r²SCAN gives Zr$_{4}$Cu$_{3}$ [I4/mmm] (NSP calculation) a calculated electronic band gap of 0.00 eV. r²SCAN predicts that CaRhSn$_{2}$ [Cmcm] has a V/N of 22.2 Å³ per atom. r²SCAN gives wurtzite-stannite Cu2ZnGeS4 [Pmn21] a heat of formation of -0.56 eV/atom. HSE predicts that BaZr(BO3)2 [R-3] has a magnetic moment of 0.00 μ_B/atom. r²SCAN predicts that TiNbC [P3m1] has a V/N of 13.6 Å³ per atom. r2SCAN+rVV10 predicts that BiPdTe [P213] has a V/N of 24.9 Å³ per atom. r²SCAN gives HfMn$_{6}$Ga$_{2}$Sn$_{4}$ [P6/mmm] a particle elongation (Gibbs–Wulff construction) of 1, a flatness of the crystal's equilibrium form of 1.15, a relative area of the most exposed facet family in the Wulff construction of 27 %, a weighted surface energy of the Wulff shape of 1.04 J/m2, an E$_{form}$ (5 nm NP) of -0.007 eV/atom and a Wadell sphericity of the Wulff polyhedron of 0.94. HSE06+D3 gives Zn$_{2}$GaO$_{2}$N [Cmc2$_{1}$] a magnetic moment of 0.00 μ_B/atom. r²SCAN predicts that ordered ScSe$_{0.5}$S$_{0.5}$ [R3m] has a magnetic moment of 0.00 μ_B/atom. r²SCAN predicts that Y$_{3}$ScO$_{6}$ [R-3] has a heat of formation of -3.88 eV/atom. r²SCAN gives Ca$_{2}$MnIr$_{3}$ [R-3m] a transport spin polarization (negative if minority spins dominate) of 0.00 %, an ω$_{p}$,min over all directions of 2.30 eV, a maximum directional plasma frequency ω$_{p}$,max of 2.77 eV, a ρ × λ of 20.1 10⁻¹⁶ Ω m², a product of bulk resistivity and mean free path along the most favourable axis of 18.9 10⁻¹⁶ Ω m² and a highest ρλ among the transport axes of 22.8 10⁻¹⁶ Ω m². r²SCAN gives ZrGa2 [Cmmm] a V/N of 17.7 Å³ per atom. In the lab, it shows a volume of 17.69 Å³/atom (diffraction). r²SCAN gives CdIn$_{2}$GeAs$_{4}$ [I-42m] a calculated electronic band gap of 0.09 eV. HSE predicts that NaGaCl4 [P212121] has a calculated electronic band gap of 5.89 eV. r²SCAN predicts that boron at an interstitial site (B$_\text{i}$) in Dy$_{2}$FeN$_{3}$ [Immm] (remark: 4f moments left out) has a relaxation volume of one B interstitial of 9.0 Å^3 and a difference in total cell magnetic moment (with minus without one interstitial B atom) of 1.78 μ_B. r2SCAN+rVV10 gives Ag$_{2}$CdSnTe$_{4}$ [I-4] a V/N of 33.4 Å³ per atom.